NaCl-type InTe (110) surface, film 13.1 angstroms in thickness
functional: DFT (LDA)
remark: doubtful: it includes the strain energy of another functional's geometry
surface energy: 0.50 J/m²

orthorhombic Ta2O5 (110) surface (No. 65), film 7.4 angstroms in thickness
functional: optB88-vdW
ionization energy: 6.93 eV

rhombohedral Al5N2P2As (11-20) surface (No. 160), film 3.6 angstroms in thickness
functional: DFT-PBEsol
surface energy: 0.34 J/m²

GaSc2AlO6 (R3)
functional: SCAN
remark: doubtful: it includes the strain energy of another functional's geometry
energy of mixing from GaAl3O6 and GaSc3O6 in the R3 structure: 18.30 meV/atom

hexagonal La2O2S (P-3m1), (11-20) surface, 8.1 Å film
functional: optB86b-vdW
electron affinity: 2.02 eV

tetragonal In2GaAs3 (100) surface (No. 119), film 4.2 angstroms in thickness
functional: PET-MAD-S 1.6 (machine-learned potential)
surface energy: 0.49 J/m²

trigonal ordered Cd0.25Zn0.75O (11-20) surface (No. 156), film 8.2 angstroms in thickness
functional: HSEsol
theoretical band gap: 2.41 eV
lab value: Cd0.25Zn0.75O (alloy, P63mc): band gap 2.46 eV (film, near-band-edge luminescence)

orthorhombic Li2VAlO4 (No. 59)
functional: DFT-PBE
largest spin moment on one atom: 2.059 μB

trigonal ordered Cd0.5Hg0.5Te (11-20) surface (No. 156), film 9.2 angstroms in thickness
functional: AM05
surface energy: 0.19 J/m²

Sn2H, sheet, with Cl for the outermost H
functional: DFT-PBEsol
remark: doubtful
work function: 6.20 eV

InAuSb2 (P3m1)
functional: DFT-PBEsol
lattice constant a: 4.277 Å
lattice constant c: 7.818 Å
density: 7.443 g/cm³
mean distance to the nearest neighbour: 2.694 Å
shortest distance between two atoms: 2.649 Å

sellaite (MgF2), (001) surface, film 4.6 angstroms in thickness
functional: revTPSS
electron affinity: 1.65 eV

orthorhombic YAl2N3 (110) surface (No. 36), film 10.0 angstroms in thickness
functional: DFT-PBEsol
mean distance to the nearest neighbour: 1.926 Å
distance between the film's outermost nuclei: 8.456 Å
shortest distance between two atoms: 1.817 Å

cubic PaSO (No. 216), P_S, substituted fraction x = 1/8
functional: DFT-PBEsol
density of states within about 0.4 eV of the Fermi level: 1.484 states/eV per atom

Ga2Se3 (P6122), (0001) surface, 16.0 Å film
functional: CHGNet 0.3.0+D3(BJ) (machine-learned potential)
surface energy: 0.19 J/m²

monoclinic Cu2GeSe3 (No. 8), In_Ge, substituted fraction x = 1/5
functional: DFT-PBE
lattice constant a: 6.931 Å
lattice constant b: 11.97 Å
lattice constant c: 4.011 Å
mean distance from the doped site to its 4 nearest neighbours: 2.638 Å
change in volume per atom: 1.114 %

rhombohedral ScIn3O6 (No. 146)
functional: MACE-MPA-0+D3(BJ) (machine-learned potential)
elastic constant C44: 66.30 GPa
highest zone-centre vibration of the computed cell: 600.4 cm⁻¹
Poisson's ratio (Hill average): 0.321
longitudinal speed of sound in a polycrystal: 6.291 km/s
transverse speed of sound in a polycrystal: 3.230 km/s
elastic Debye temperature: 461.6 K

monoclinic ordered Zr0.5Ti0.5Se2 (No. 10), 2D form, 1-layer-thick film
functional: PBE+D3(BJ)
cleavage energy: 0.51 J/m²

tetragonal HfSnS4 (110) surface (No. 88), film 4.4 angstroms in thickness
functional: DFT-PBE
surface energy: 0.13 J/m²

nitratine (NaNO3), neutral v_N, 30-atom host supercell
functional: DFT-r2SCAN
mean outward shift of the defect site's first shell of neighbours: -0.360 Å
largest shift of a host atom: 1.030 Å

trigonal ordered Sc0.5Al0.5N (No. 164), Cd_Al (site 1 of 2), substituted fraction x = 1/12
functional: DFT-PBEsol
theoretical widest gap near the Fermi level: 0.286 eV
theoretical gap between filled and empty levels: 0.000 eV

orthorhombic Sc2AlN3 (No. 71)
functional: DFT-PBE
bulk modulus: 208 GPa

hexagonal AgAl (11-20) surface (No. 187), film 10.4 angstroms in thickness
functional: PBE+D3(BJ)
remark: doubtful: it includes the strain energy of another functional's geometry
surface energy: 1.30 J/m²

Zr2CS MAX phase, Se_S, substituted fraction x = 1/8
functional: MS2
density of states within about 0.4 eV of the Fermi level: 0.234 states/eV per atom